## Sr4ZnCdSn4O2S12 (P-4, No. 81)
PBEsol results
remark: without LO-TO splitting
highest optical phonon frequency at Γ: 609 1/cm

## CaAl2 (R-3m, No. 166)
AM05 results
density of states within about 0.2 eV of the Fermi energy: 0.499 states/eV per atom
avg. Fermi velocity vF: 6.733 10⁵ m/s

## NiSn (C2/m, No. 12)
r²SCAN results
formation energy per atom: -0.19 eV atom⁻¹
experiment: NiSn (phase not stated): formation enthalpy -62.7 kJ/mol (298 K)

## V5Pd7 (C2/m, No. 12)
PET-OMat-S (machine-learned potential) results
formation energy per atom: -0.22 eV atom⁻¹

## BiCrF6 (R-3)
HSE06 results
formation energy per atom: -2.75 eV atom⁻¹

## SnTaSe4 (C2/m, No. 12)
vdW-DF-C09 results
density of states within about 0.2 eV of the Fermi energy: 0.397 states/eV per atom

## Fe2Co (I4/mmm)
r²SCAN results
mean atomic volume: 11.5 Å^3/atom

## GaScIn2N4 (I-4m2)
LDA results
calculated VBM–CBM gap: 0.00 eV

## SrGeZnSb2 (Cmc21)
PET-MAD-S 1.6 (machine-learned potential) results
K0: 42 GPa

## CaAu2SiSe4 (I222, No. 23)
optB88-vdW results
formation energy per atom: -0.64 eV atom⁻¹

## C28H22O2S4 (P2_1/c, No. 14), pressure: 3 GPa
r²SCAN+D3(BJ) results
longest center-to-vertex distance in the C coordination polyhedron: 1.434 Å
ΔV/V: -13.57 %

## CH3F (P2_1/c, No. 14), pressure: 4 GPa
TASK results
remark: doubtful: the cells may differ in a second way, such as a distortion that only some of them made, so their differences needn't come from the stated change
calculated minimum vertical band gap: 9.245 eV

## RuNi3Al4 (P4/mmm, No. 123)
PBEsol results
lowest optical-branch frequency at the BZ center (negative for an imaginary mode): 121.8 1/cm

## Be2Mg3Se2Te3 (R3m, No. 160), (0001) plane strained biaxially by +2%, remaining dimensions unchanged
HSE06 results
average distance from each atom to its closest neighbor: 2.528 Å
distance from tellurium to the closest atom in its first coordination shell: 2.425 Å
longest center-to-vertex distance in the Te coordination polyhedron: 2.812 Å

## PuRu (Pm-3m, No. 221), uniaxial strain ε = +2.4% along [110]
PBEsol results
remark: doubtful
magnetic moment per atom: 2.14 μB/atom

## Al7P2AsSb4 (R3m, No. 160)
PET-MAD-S 1.6 (machine-learned potential) results
Voigt–Reuss–Hill shear modulus: 32.89 GPa
VRH-averaged elastic modulus E: 83.37 GPa
elastic tensor component C11: 106.5 GPa
elastic tensor component C12: 37.42 GPa
elastic tensor component C13: 31.51 GPa
elastic tensor component C33: 123.9 GPa

## In2C3P6 (Cmmm, No. 65)
PBEsol results
remark: doubtful: it relaxed to a cell whose proportions differ from the given one's by over 8%
formation energy per atom: 0.70 eV atom⁻¹

## GdLa3O (P4/mmm, No. 123)
HSE06 results
Debye temperature from elastic wave velocities: 216.8 K

## Nb2MnFeIr2Al2 (P-4m2, No. 115), ε_biax = -0.75% in the (001) plane
HSE06 results
magnetic moment per atom: 0.12 μB/atom

## stannite CuMn2InSe4, uniaxial strain ε = +0.5% along [110]
HSE06 results
unit-cell parameter a: 5.881 Å
length of lattice vector c: 11.74 Å
crystal density: 4.943 g/cm^3
average distance from each atom to its closest neighbor: 2.506 Å
distance from indium to the closest atom in its first coordination shell: 2.603 Å
longest center-to-vertex distance in the In coordination polyhedron: 2.604 Å
experiment: unstrained CuMn2InSe4 (I-42m): a = 5.811, c = 11.574 Å (powder X-ray diffraction)

## BaSrNb4O12 (P2/m, No. 10), (100) plane strained biaxially by +2.4%, remaining dimensions unchanged
PET-OMat-S (machine-learned potential) results
strain energy: 12.90 meV atom⁻¹
mean in-plane normal stress in the tension-positive convention: 5.686 GPa

## Ba2Pd6GaAs (R-3m, No. 166)
PBEsol results
elastic tensor component C33: 114.7 GPa
elastic tensor component C44: 16.63 GPa
Poisson's ratio (Voigt–Reuss–Hill average): 0.385
vL (polycrystal): 3.858 km/s
isotropic aggregate VS: 1.667 km/s
Debye temperature from elastic wave velocities: 202.2 K

## Ga2SSe2 (C2/m, No. 12)
evGW@r²SCAN results
calculated VBM–CBM gap: 1.21 eV

## HfAuAg (I4mm, No. 107)
LDA results
formation energy per atom: -0.38 eV atom⁻¹

## Mo6InSi (P4/mmm, No. 123)
MS0 results
formation energy per atom: 0.18 eV atom⁻¹

## Pt2PdFe9 (P4/mmm)
PBEsol+DMFT results
largest long-lived d-shell local moment in the paramagnetic state: 2.121 Bohr magnetons
highest instantaneous on-site magnetic moment of the d electrons: 2.545 Bohr magnetons

## MnFe4Al3 (P4/mmm, No. 123), ε = +2% along [001], all other strain components zero
LDA results
remark: doubtful: the cells may be in different spin or electronic states, so their differences needn't come from the stated change
strain energy: 8.636 meV atom⁻¹

## ordered Ti0.75Hf0.25C (Cmmm, No. 65), ε_biax = -2% in the (001) plane
TM results
density of states within about 0.2 eV of the Fermi energy: 0.144 states/eV per atom
strain energy: 15.85 meV atom⁻¹
mean in-plane normal stress in the tension-positive convention: -12.06 GPa

## Al3BN2P2 (P3m1, No. 156)
r²SCAN results
mean atomic volume: 13.1 Å^3/atom

## TaNi2Al5 (I4/mmm, No. 139), pressure: 6 GPa
optB86b-vdW results
calculated VBM–CBM gap: 0.00 eV

## C2H6N10O2 (P-1, No. 2)
PET-OMat-S+D3(BJ) (machine-learned potential) results
lowest optical-branch frequency at the BZ center (negative for an imaginary mode): 63.57 1/cm

## SbSe2 (C2/m, No. 12), ε_biax = +3% in the (001) plane
r²SCAN50 results
calculated minimum vertical band gap: 3.545 eV